rVV10 run on hexagonal GaBP₂ [P6̄m2] finished: elastic stiffness constant C33 = 22.11 GPa, elastic stiffness constant C44 = 4.99 GPa, Poisson's ratio (Voigt–Reuss–Hill average) = 0.293
DFT (r2SCAN) run on tetragonal Rb₂TaNbO₆ [P4/mmm] finished: elastic stiffness constant C33 = 416.3 GPa, elastic stiffness constant C44 = 115.3 GPa, Poisson's ratio (Voigt–Reuss–Hill average) = 0.226, speed of sound (longitudinal, polycrystalline) = 7.413 km/s, transverse acoustic velocity v_T in polycrystalline form = 4.412 km/s, Debye characteristic temperature from elastic data = 616.1 K
PW91 run on trigonal CdMgTe₂ [P3m1] finished: elastic stiffness constant C33 = 60.23 GPa, elastic stiffness constant C44 = 10.84 GPa, Poisson's ratio (Voigt–Reuss–Hill average) = 0.357, speed of sound (longitudinal, polycrystalline) = 3.378 km/s, transverse acoustic velocity v_T in polycrystalline form = 1.593 km/s, Debye characteristic temperature from elastic data = 161.9 K
PBE+D3(BJ) run on hexagonal InS (indium(II) sulfide) [P6₃/mmc] finished: elastic stiffness constant C33 = 37.21 GPa, elastic stiffness constant C44 = 9.88 GPa, Poisson's ratio (Voigt–Reuss–Hill average) = 0.270
DFT (r2SCAN) run on rhombohedral potassium hexafluoroarsenate(V) finished: elastic stiffness constant C33 = 48.64 GPa, elastic stiffness constant C44 = 9.04 GPa, Poisson's ratio (Voigt–Reuss–Hill average) = 0.268, speed of sound (longitudinal, polycrystalline) = 3.365 km/s, transverse acoustic velocity v_T in polycrystalline form = 1.894 km/s, Debye characteristic temperature from elastic data = 262.8 K
DFT (LDA) run on trigonal VI₂ (vanadium(II) iodide) [P3̄m1] finished: elastic stiffness constant C33 = 24.49 GPa, elastic stiffness constant C44 = 8.26 GPa, largest on-site spin moment = 3.183 Bohr magnetons, Poisson's ratio (Voigt–Reuss–Hill average) = 0.257
DFT (PBEsol) run on trigonal SiGe [P3m1] finished: elastic stiffness constant C33 = 182.8 GPa, elastic stiffness constant C44 = 46.92 GPa
DFT (LDA) run on tetragonal K₂Na₂PBr [P4mm] finished: elastic stiffness constant C33 = 29.20 GPa, elastic stiffness constant C44 = 8.28 GPa, Poisson's ratio (Voigt–Reuss–Hill average) = 0.300, speed of sound (longitudinal, polycrystalline) = 3.822 km/s, transverse acoustic velocity v_T in polycrystalline form = 2.044 km/s, Debye characteristic temperature from elastic data = 223.6 K
vdW-DF-C09 run on tetragonal Ba₂CaMoO₆ [I4/m] finished: elastic stiffness constant C33 = 232.6 GPa, elastic stiffness constant C44 = 6.50 GPa, Poisson's ratio (Voigt–Reuss–Hill average) = 0.385
PBE+D3(BJ) run on trigonal WSSe [P3̄m1] finished: elastic stiffness constant C33 = 67.74 GPa, elastic stiffness constant C44 = 21.69 GPa, Poisson's ratio (Voigt–Reuss–Hill average) = 0.198
r²SCAN+D3(BJ)-ATM run on rutile GeO2 [P42/mnm] finished: elastic stiffness constant C33 = 591.4 GPa, elastic stiffness constant C44 = 160.5 GPa, Poisson's ratio (Voigt–Reuss–Hill average) = 0.255, speed of sound (longitudinal, polycrystalline) = 8.542 km/s, transverse acoustic velocity v_T in polycrystalline form = 4.896 km/s, Debye characteristic temperature from elastic data = 771.2 K; vs experiment: C33 = 599.4 GPa (single crystal, ultrasonics), C44 = 161.5 GPa (rutile structure, 298 K), Poisson's ratio = 0.256 (rutile, 293 K, Hill average of single-crystal elastic constants, ultrasonic pulse), longitudinal speed of sound = 8.56 km/s (rutile, 298 K), transverse speed of sound = 4.9 km/s (rutile, 298 K), Debye temperature = 773.3 K (rutile, 293 K, from elastic constants, Hill average of single-crystal elastic constants, ultrasonic pulse)
DFT (PBE) run on wurtzite boron nitride finished: elastic stiffness constant C33 = 1007 GPa, elastic stiffness constant C44 = 330.8 GPa, Poisson's ratio (Voigt–Reuss–Hill average) = 0.117, Vickers hardness predicted by an empirical model = 57.81 GPa, speed of sound (longitudinal, polycrystalline) = 15.98 km/s, transverse acoustic velocity v_T in polycrystalline form = 10.53 km/s; vs experiment: Knoop hardness = 34 GPa (wurtzite (w-BN)), longitudinal speed of sound = 16000 m/s (wurtzite, orientational average, inelastic X-ray scattering), transverse speed of sound = 11450 m/s (wurtzite, orientational average, inelastic X-ray scattering); BN (cubic, F-43m): Poisson's ratio = 0.12
PBE+D3(BJ) run on trigonal HfTiO₄ (hafnium titanate) [P3̄m1] finished: elastic stiffness constant C33 = 36.21 GPa, elastic stiffness constant C44 = 4.09 GPa, Poisson's ratio (Voigt–Reuss–Hill average) = 0.264
DFT (PBEsol) run on trigonal LiAlS₂ (lithium aluminum disulfide) [P3m1] finished: elastic stiffness constant C33 = 57.96 GPa, elastic stiffness constant C44 = 11.89 GPa, Poisson's ratio (Voigt–Reuss–Hill average) = 0.319, speed of sound (longitudinal, polycrystalline) = 5.665 km/s, transverse acoustic velocity v_T in polycrystalline form = 2.919 km/s, Debye characteristic temperature from elastic data = 361.6 K
DFT (LDA) run on trigonal Cd₂ZnSe₃ [P3m1] finished: elastic stiffness constant C33 = 105.8 GPa, elastic stiffness constant C44 = 12.90 GPa, Poisson's ratio (Voigt–Reuss–Hill average) = 0.388, speed of sound (longitudinal, polycrystalline) = 3.905 km/s, transverse acoustic velocity v_T in polycrystalline form = 1.670 km/s, Debye characteristic temperature from elastic data = 192.0 K
PBE+D3(BJ) run on 1T-hafnium(IV) selenide finished: elastic stiffness constant C33 = 45.65 GPa, elastic stiffness constant C44 = 14.15 GPa
DFT (PBEsol) run on tetragonal GaBAs₂ [P4̄m2] finished: elastic stiffness constant C33 = 180.2 GPa, elastic stiffness constant C44 = 80.74 GPa, Poisson's ratio (Voigt–Reuss–Hill average) = 0.216, Vickers hardness predicted by an empirical model = 10.16 GPa, speed of sound (longitudinal, polycrystalline) = 5.886 km/s, transverse acoustic velocity v_T in polycrystalline form = 3.541 km/s
DFT (PBE) run on tetragonal Ba₂PbO₄ (barium orthoplumbate) [I4/mmm], constrained to the Ba₂SnO₄ lattice finished: elastic stiffness constant C33 = 211.2 GPa, elastic stiffness constant C44 = 40.47 GPa, Poisson's ratio (Voigt–Reuss–Hill average) = 0.312, speed of sound (longitudinal, polycrystalline) = 5.021 km/s, transverse acoustic velocity v_T in polycrystalline form = 2.623 km/s, Debye characteristic temperature from elastic data = 338.9 K
DFT (PBEsol) run on Mg2CdZnO4 [P4/mmm] finished: elastic stiffness constant C33 = 255.8 GPa, elastic stiffness constant C44 = 86.79 GPa
DFT (PBEsol) run on trigonal HgZnS₂ [P3m1] finished: elastic stiffness constant C33 = 126.2 GPa, elastic stiffness constant C44 = 19.93 GPa, Poisson's ratio (Voigt–Reuss–Hill average) = 0.349, speed of sound (longitudinal, polycrystalline) = 3.947 km/s, transverse acoustic velocity v_T in polycrystalline form = 1.901 km/s, Debye characteristic temperature from elastic data = 226.7 K
DFT (LDA) run on moissanite-6H (carborundum), initially P63mc finished: elastic stiffness constant C33 = 561.8 GPa, elastic stiffness constant C44 = 163.8 GPa, ΔE relative to the WZ phase = -3.34 meV atom⁻¹, Poisson's ratio (Voigt–Reuss–Hill average) = 0.172, Vickers hardness predicted by an empirical model = 28.92 GPa, speed of sound (longitudinal, polycrystalline) = 12.18 km/s; vs experiment: C33 = 550 GPa (6H), C44 = 169 GPa (6H, single crystal), Poisson's ratio = 0.17 (6H), Knoop hardness = 2480 kgf/mm² (6H), longitudinal speed of sound = 13260 m/s (6H, 300 K)
r²SCAN+D3(BJ) run on rhombohedral AlBP₂ [R3m] finished: elastic stiffness constant C33 = 298.3 GPa, elastic stiffness constant C44 = 68.08 GPa, Poisson's ratio (Voigt–Reuss–Hill average) = 0.214, Vickers hardness predicted by an empirical model = 11.86 GPa, speed of sound (longitudinal, polycrystalline) = 9.098 km/s, transverse acoustic velocity v_T in polycrystalline form = 5.485 km/s
DFT (PBE) run on rhombohedral Li₆MoO₆ [R3̄] finished: elastic stiffness constant C33 = 151.1 GPa, elastic stiffness constant C44 = 67.27 GPa, Poisson's ratio (Voigt–Reuss–Hill average) = 0.271, speed of sound (longitudinal, polycrystalline) = 7.192 km/s, transverse acoustic velocity v_T in polycrystalline form = 4.034 km/s, Debye characteristic temperature from elastic data = 621.6 K
DFT (LDA) run on 4H diamond (carbon) finished: elastic stiffness constant C33 = 1326 GPa, elastic stiffness constant C44 = 500.5 GPa, Poisson's ratio (Voigt–Reuss–Hill average) = 0.073, Vickers hardness predicted by an empirical model = 83.52 GPa, speed of sound (longitudinal, polycrystalline) = 18.24 km/s, transverse acoustic velocity v_T in polycrystalline form = 12.38 km/s; vs experiment: C (cubic, Fd-3m): transverse speed of sound = 12.304 km/s (0 K); C (diamond, Fd-3m): Poisson's ratio = 0.07 (CVD), Knoop hardness = 103 GPa, longitudinal speed of sound = 18500 m/s
rVV10 run on trigonal WTaSe₄ [P3̄m1], constrained to the WTaS₄ lattice finished: elastic stiffness constant C33 = 165.9 GPa, elastic stiffness constant C44 = 27.55 GPa
GFN1-xTB (tight binding) run on 2H-tungsten(IV) sulfide [P6₃/mmc] (remark: doubtful: it relaxed to a cell whose proportions differ from the given one's by over 8%) finished: elastic stiffness constant C33 = 81.86 GPa, elastic stiffness constant C44 = 12.38 GPa, Poisson's ratio (Voigt–Reuss–Hill average) = 0.257
DFT (PBEsol) run on tetragonal RbLaSn₂O₆ [P4/mmm] finished: elastic stiffness constant C33 = 301.5 GPa, elastic stiffness constant C44 = 83.08 GPa, Poisson's ratio (Voigt–Reuss–Hill average) = 0.255, speed of sound (longitudinal, polycrystalline) = 6.360 km/s, transverse acoustic velocity v_T in polycrystalline form = 3.646 km/s, Debye characteristic temperature from elastic data = 505.7 K
revPBE run on BaTaS3 [P63/mmc] finished: elastic stiffness constant C33 = 139.8 GPa, elastic stiffness constant C44 = 1.56 GPa, Poisson's ratio (Voigt–Reuss–Hill average) = 0.382
DFT (PBE) run on wurtzite CdSe [P63mc] finished: elastic stiffness constant C33 = 73.33 GPa, elastic stiffness constant C44 = 12.72 GPa, Poisson's ratio (Voigt–Reuss–Hill average) = 0.354, speed of sound (longitudinal, polycrystalline) = 3.482 km/s, transverse acoustic velocity v_T in polycrystalline form = 1.657 km/s, Debye characteristic temperature from elastic data = 178.9 K; vs experiment: C33 = 84.5 GPa (at room temperature, on a single crystal), C44 = 13.4 GPa (hexagonal, single crystal, 298 K), Poisson's ratio = 0.37, longitudinal speed of sound = 3.86 km/s (300 K), transverse speed of sound = 1.54 km/s (single crystal, 300 K, piezoelectrically active shear mode), Debye temperature = 181 K
DFT (PBEsol) run on hexagonal RbPb₂PBr₂ [P6̄m2] finished: elastic stiffness constant C33 = 65.50 GPa, elastic stiffness constant C44 = 20.71 GPa, Poisson's ratio (Voigt–Reuss–Hill average) = 0.305, speed of sound (longitudinal, polycrystalline) = 2.893 km/s, transverse acoustic velocity v_T in polycrystalline form = 1.532 km/s, Debye characteristic temperature from elastic data = 161.7 K
rVV10 run on tetragonal Pb₂TiSnO₆ [P4mm] finished: elastic stiffness constant C33 = 52.08 GPa, elastic stiffness constant C44 = 38.09 GPa
r²SCAN+rVV10 run on tetragonal SnCdS₂ [P4/mmm] finished: elastic stiffness constant C33 = 146.3 GPa, elastic stiffness constant C44 = 23.13 GPa